Simulation summary

According to HSE, CeHf₇O₁₆ in P1 has a mean atomic volume of 11.4 Å3/atom. According to r²SCANh, ordered ZnSe₀.₇₅S₀.₂₅ in P4̄3m has a computed bandgap of 2.63 eV. According to r²SCAN, CuH in P63mc has a mean atomic volume of 7.9 Å3/atom. When CuH (P63mc) is measured, the volume is 8.36 Å³/atom (diffraction). According to GGA-PBEsol, TiTaRe₂ in R3̄m has a crystal density of 16.25 g cm⁻³, an E_hull (compound itself excluded from the hull) of 11 meV per atom and a density of states at the Fermi level of 0.49 per eV per atom. According to r²SCAN+rVV10, InSiPS in P1 has a mean atomic volume of 22.8 Å3/atom. At the isotropic Eliashberg theory in r²SCAN level, AlTi₃N₄ in Pm3̄m shows a T_c (isotropic Migdal–Eliashberg) of 9.7 K. At the r²SCAN+rVV10 level, MnGe4Te2 in P-3m1 shows a bulk modulus B of 58 GPa. At the r²SCAN+rVV10 level, Ba₄As₃ in I4̄3d shows a formation energy per atom of -1.32 eV per atom. At the G0W0@r²SCAN level, layered alpha-LiAlO₂ shows a smallest vertical quasi-particle gap at the G₀W₀ level with an r²SCAN reference of 10.21 eV and an energy difference between the lowest direct and fundamental quasiparticle gaps (G₀W₀, r²SCAN starting point) of 0.11 eV. At the r²SCAN level, ordered Ga₀.₅Al₀.₅I₂ in Pnna shows a net magnetization of 0.00 Bohr magnetons per atom. At the DD-r²SCANH with spin-orbit coupling level, Na₂MoO₄ in Fd3̄m shows a DD-r2SCANH minimum direct gap minus fundamental gap of 0.01 eV. At the r²SCAN+rVV10 level, InSb₂S₄Cl in C2/m shows an ε(0) of 40.3.